Simulation summary

According to SevenNet-0+D3(BJ) (machine-learned potential), monoclinic PtHfS2Se2 [Pm] has a V/N of 20.4 Å^3/atom.
According to MACE-MPA-0 (machine-learned potential), cubic Ni3Mg3As4 [P-43m] has a V/N of 18.8 Å^3/atom.
At the DFT (PBEsol) level, monoclinic V2TiHfO8 [Pm] (-2% biaxial strain in the (001) plane) shows an electronic density of states near the Fermi level (within about 0.4 eV) of 0.221 states/eV per atom, a spin polarization P close to the Fermi level of 78.78 % and a highest spin moment of any atom of 1.028 μ_B.
According to HSE06@PBE, orthorhombic TaBiBa2O6 [Pmm2] (+4.5% biaxial strain in the (001) plane) has a calculated electronic band gap of 2.94 eV. Experiment gives TaBiBa2O6 (R-3) a band gap of 3.2 eV (film, 40 nm, optical absorption).
At the DFT (PBEsol) level, monoclinic H4MnO2Br2 [C2/m] (+3% uniaxial strain along [010], other dimensions held) (remark: not the ground state) shows a magnetic moment of 0.56 μB per atom.
According to DFT (PBE), tetragonal zirconium oxide has a length of lattice vector a of 3.623 angstrom, a unit-cell edge length c of 5.280 angstrom, a density ρ of 5.905 g/cm3, an average nearest-neighbor distance ⟨d_NN⟩ of 2.080 angstrom, a minimum first-shell coordination distance d_min of Zr of 2.080 angstrom and a d_max from Zr to its first coordination shell of 2.080 angstrom. Experiment gives ZrO2 (P42/nmc) a = 3.592, c = 5.179 Å (diffraction) and a density of 6.1 g/cm³ (tetragonal, high-temperature form).
At the SevenNet-0 (machine-learned potential) level, HfSn3S8 [P-4m2] (remark: without LO-TO splitting) shows a maximum zone-center phonon frequency (no LO-TO splitting) of 363 1/cm.
At the rigid-ion Morse (force field) level, SnGeO4 [P21/c] (-0.8% biaxial strain in the (001) plane) shows a frequency of the lowest Γ-point optical mode (negative values denote imaginary frequencies) of 85.08 1/cm.
At the LAK level, B2 CoAl [Pm-3m] (on the lattice of CoFe) shows a magnetic moment of 0.06 μB per atom.
According to SevenNet-0 (machine-learned potential), orthorhombic Nb2ZrHf2N5 [Immm] (remark: without LO-TO splitting) has a maximum zone-center phonon frequency (no LO-TO splitting) of 522 1/cm.
At the PET-OMAD-S (machine-learned potential) level, orthorhombic Sn2Cu3Ag3 [Pmm2] (+0.75% biaxial strain in the (001) plane) shows a V/N of 16.1 Å^3/atom.
At the CHGNet 0.3.0 (machine-learned potential) level, orthorhombic GaAg [Cmmm] shows a V/N of 18.1 Å^3/atom. Experimentally, GaAg (Pm-3m) has a volume of 15.94 Å³/atom (diffraction).
At the HSE06@PBE level, monoclinic ordered AlP0.375As0.625 [Pm] shows a calculated direct band gap of 2.034 eV.
According to DFT (PBEsol), orthorhombic NiFeB [Fmmm] (-1.5% biaxial strain in the (100) plane) has an electronic density of states near the Fermi level (within about 0.2 eV) of 0.808 states/eV per atom, a spin polarization P close to the Fermi level of -14.41 %, a highest spin moment of any atom of 1.605 μ_B, an elastic strain energy of 6.064 meV/atom and a half-trace of the in-plane stress tensor (compression negative) of -7.161 GPa.
According to DFT (PBEsol), trigonal Ni3PdCo2 [P3m1] (-4.5% biaxial strain in the (0001) plane) (remark: doubtful) has an elastic strain energy of 79.27 meV/atom.
According to PBE+U, trigonal Re2VCsO8 [P-3m1] has a length of lattice vector a of 5.870 angstrom and a unit-cell edge length c of 8.282 angstrom.
According to DFT (PBEsol), rhombohedral Ag3AsO3 [R3c] has a length of lattice vector a of 8.004 angstrom, a unit-cell edge length c of 10.41 angstrom, a density ρ of 7.701 g/cm3, an average nearest-neighbor distance ⟨d_NN⟩ of 1.977 angstrom, a minimum first-shell coordination distance d_min of Ag of 2.238 angstrom and a d_max from Ag to its first coordination shell of 2.512 angstrom.
At the GW (G0W0 from PBE) level, tetragonal ordered Hf0.5Ti0.5O2 [P-4m2] shows a calculated direct band gap of 3.977 eV.
According to DFT (PBE), trigonal elemental selenium [P3221] (remark: without LO-TO splitting) has a maximum zone-center phonon frequency (no LO-TO splitting) of 230 1/cm. In experiments on it, the highest zone-centre phonon is 237 cm⁻¹ (trigonal, A1 mode, Raman scattering).
At the DFT (PBEsol) level, cubic BiNiSc [F-43m] (on the lattice of ScNiSb) shows a modulus of rigidity (Hill average) of 70.73 GPa, a VRH-averaged elastic modulus E of 180.5 GPa, a C11 of 240.4 GPa, a C12 of 80.92 GPa and a C44 of 65.28 GPa.
At the DFT (PBE) level, orthorhombic Ga2In2SeTe3 [Fmm2] (at 1.5 GPa) shows a V/N of 28.5 Å^3/atom.
At the PET-OMat-S (machine-learned potential) level, Sn3N4 [P31c] shows a frequency of the lowest Γ-point optical mode (negative values denote imaginary frequencies) of 58.89 1/cm.
According to DFT (PBEsol), trigonal ordered Sc0.5Ga0.5N [P3m1] has an electron effective mass of 0.26 m_0.
At the PBE+D3(BJ) level, CuInP2Se6 [P-31c] (-0.75% biaxial strain in the (0001) plane) shows a strain along the (0001) plane normal of 0.574 %.
According to GLLB-SC, orthorhombic germanium(II) fluoride [P212121] (+1% biaxial strain in the (100) plane) has a calculated direct band gap of 6.732 eV.
According to PBE+D3(BJ), rhombohedral SnZn2SiO6 [R3] (+2.4% biaxial strain in the (0001) plane) has an electron effective mass of 0.23 m_0.
According to DFT (PBEsol), rhombohedral Si5C3Ge2 [R3m] (-1% biaxial strain in the (0001) plane) has a length of lattice vector a of 3.210 angstrom, a unit-cell edge length c of 44.72 angstrom, a density ρ of 4.017 g/cm3, an average nearest-neighbor distance ⟨d_NN⟩ of 1.987 angstrom, a minimum first-shell coordination distance d_min of Ge of 2.304 angstrom and a d_max from Ge to its first coordination shell of 2.403 angstrom.
At the r2SCAN meta-GGA level, Cs2MnCo2O4 [Cc] shows a magnetic moment of 0.00 μB per atom.
According to rev-vdW-DF2, orthorhombic Pb2SbTaO6 [Pmm2] has an electron effective mass of 0.50 m_0.
At the DFT (PBE) level, W3Ag [P2/m] (+0.5% biaxial strain in the (001) plane) shows a V/N of 16.5 Å^3/atom.
At the r²SCAN+D3(BJ) level, orthorhombic ZnSn2CdO4 [Pmm2] shows a V/N of 16.7 Å^3/atom.
At the PET-OMat-S (machine-learned potential) level, Ti2Ga [P63/mmc] (at 2.5 GPa) shows a frequency of the lowest Γ-point optical mode (negative values denote imaginary frequencies) of 95.49 1/cm.